Calculated properties

H2MnPCO6 (C2/m), As at the P position, 1 out of 4 by DFT-HSE06 => calculated largest energy gap near the Fermi level 4.362 eV, calculated HOMO-LUMO energy gap ΔE_HL 4.362 eV, net μ_spin per cell 20 μB, maximum site-projected spin moment 4.470 μB
Ga2Te5 (I4/m), Sc at the Te position (3-fold site), 1 out of 20 by DD-RSH-CAM => calculated largest energy gap near the Fermi level 0.544 eV, calculated HOMO-LUMO energy gap ΔE_HL 0.544 eV, net μ_spin per cell 1 μB, maximum site-projected spin moment 0.293 μB [lab value: Ga2Te5 (I4/m): smallest direct gap 1.36 eV (film, optical absorption corrected for scattering)]
ordered Sc0.5Ga0.25Al0.25N (Pm), neutral N vacancy (next to 1 Al, 2 Ga and 1 Sc), supercell of 32 atoms by DFT-HSE06 => calculated largest energy gap near the Fermi level 1.410 eV, calculated HOMO-LUMO energy gap ΔE_HL 0.400 eV, net μ_spin per cell 1 μB, maximum site-projected spin moment 0.092 μB
ZrTi2H4 (Fd-3m), Hf at the Ti position, 1 out of 16 by B1WC (remark: doubtful: the k-points may have missed a band edge, or a crossing of bands) => calculated largest energy gap near the Fermi level 0.579 eV, calculated HOMO-LUMO energy gap ΔE_HL 0.579 eV
ordered Ga0.75Al0.25Sb (C2221), neutral Ga vacancy (site 2 of 2), supercell of 32 atoms by DFT-HSE06 => calculated largest energy gap near the Fermi level 0.575 eV, calculated HOMO-LUMO energy gap ΔE_HL 0.000 eV
RbHgGaF6 (P312), neutral F self-interstitial, supercell of 27 atoms by DFT-HSE06 => calculated largest energy gap near the Fermi level 4.463 eV, calculated HOMO-LUMO energy gap ΔE_HL 0.273 eV, net μ_spin per cell 1 μB, maximum site-projected spin moment 0.507 μB
Mg2AgF5 (Cmcm), neutral F vacancy (site 1 of 3), supercell of 48 atoms by GW (G0W0 from r²SCAN) (remark: doubtful) => calculated largest energy gap near the Fermi level 2.637 eV
cation-ordered rock-salt Li3NbO4, P at the O position (next to 3 Li and 3 Nb), 1 out of 16 by CAM-B3LYP (remark: doubtful) => calculated largest energy gap near the Fermi level 4.407 eV
ordered In0.5Ga1.5Se2Te (Cm), neutral Te vacancy (next to 1 Ga and 2 In), supercell of 30 atoms by HISS => calculated largest energy gap near the Fermi level 1.833 eV, calculated HOMO-LUMO energy gap ΔE_HL 1.833 eV
BaSn2O3 (C2/c), S at the O position (site 2 of 2), 1 out of 18 by DFT-HSE06 => calculated largest energy gap near the Fermi level 1.686 eV, calculated HOMO-LUMO energy gap ΔE_HL 1.686 eV
Sr2ZnTe2F2 (P-4m2), In at the Zn position, 1 out of 4 by DFT-HSE06 => calculated largest energy gap near the Fermi level 1.374 eV, calculated HOMO-LUMO energy gap ΔE_HL 0.000 eV
Ag2W2O7 (P-1) by DFT-PBEsol => calculated largest energy gap near the Fermi level 1.249 eV, calculated HOMO-LUMO energy gap ΔE_HL 1.249 eV
hexagonal perovskite Ba5Nb4O15, In at the Nb position (3-fold site), 1 out of 4 by AM05 => calculated largest energy gap near the Fermi level 1.915 eV, calculated HOMO-LUMO energy gap ΔE_HL 0.000 eV [lab value: Ba5Nb4O15 (P-3m1): optical gap 3.91 eV (at an unstated temperature, from the onset of diffuse reflectance, on a powder)]
ordered W0.25Mo0.75Se0.5Te1.5 (Cm), neutral Se on the Te site (site 1 of 6), supercell of 24 atoms by DFT (LDA) => calculated largest energy gap near the Fermi level 0.524 eV, calculated HOMO-LUMO energy gap ΔE_HL 0.524 eV
MgGeAs2 (I-42d) by DFT-HSE06 => calculated largest energy gap near the Fermi level 1.503 eV, calculated HOMO-LUMO energy gap ΔE_HL 1.503 eV
Cd4Zn3SeTe6 (R3m), neutral Cd vacancy (site 1 of 4), supercell of 42 atoms by DFT-r2SCAN => calculated largest energy gap near the Fermi level 0.754 eV, calculated HOMO-LUMO energy gap ΔE_HL 0.000 eV
Mg4HfSnO8 (F-43m), Sb at the Sn position, 1 out of 4 by DFT-HSE06 => calculated largest energy gap near the Fermi level 2.768 eV, calculated HOMO-LUMO energy gap ΔE_HL 0.822 eV, net μ_spin per cell 1 μB, maximum site-projected spin moment 0.262 μB
ordered WSe1.5Te0.5, S at the Se position (site 1 of 3) in a sheet, 8.33% S substitution by HSE03 => calculated largest energy gap near the Fermi level 0.237 eV, calculated HOMO-LUMO energy gap ΔE_HL 0.237 eV
ZnIn2GeN4 (I-42m) by r²SCAN+rVV10 => calculated largest energy gap near the Fermi level 0.768 eV, calculated HOMO-LUMO energy gap ΔE_HL 0.768 eV
Pb4Cd3SeTe6 (P-1) by DFT-HSE06 => calculated largest energy gap near the Fermi level 0.608 eV, calculated HOMO-LUMO energy gap ΔE_HL 0.608 eV
Ca2SbAt (R-3m), neutral He interstitial defect, supercell of 28 atoms by DFT-HSE06 => calculated largest energy gap near the Fermi level 1.913 eV, calculated HOMO-LUMO energy gap ΔE_HL 1.913 eV
Mg2RhBiO6 (R3) by r²SCANh (remark: doubtful) => calculated largest energy gap near the Fermi level 1.239 eV
cubic InN, Re at the In position, 1 out of 16 by DFT-HSE06 (remark: doubtful: the moment doesn't fit the electron count, so bands are partly filled on this k-mesh) => calculated largest energy gap near the Fermi level 0.579 eV, calculated HOMO-LUMO energy gap ΔE_HL 0.000 eV, net μ_spin per cell 1.75 μB, maximum site-projected spin moment 1.441 μB [lab value: undoped InN (zincblende, F-43m): band gap 0.61 eV (direct)]
ordered Mg0.375Cd0.25Zn0.375O (P3m1), neutral Mg vacancy (site 1 of 3), supercell of 48 atoms by DFT-r2SCAN => calculated largest energy gap near the Fermi level 1.266 eV, calculated HOMO-LUMO energy gap ΔE_HL 0.021 eV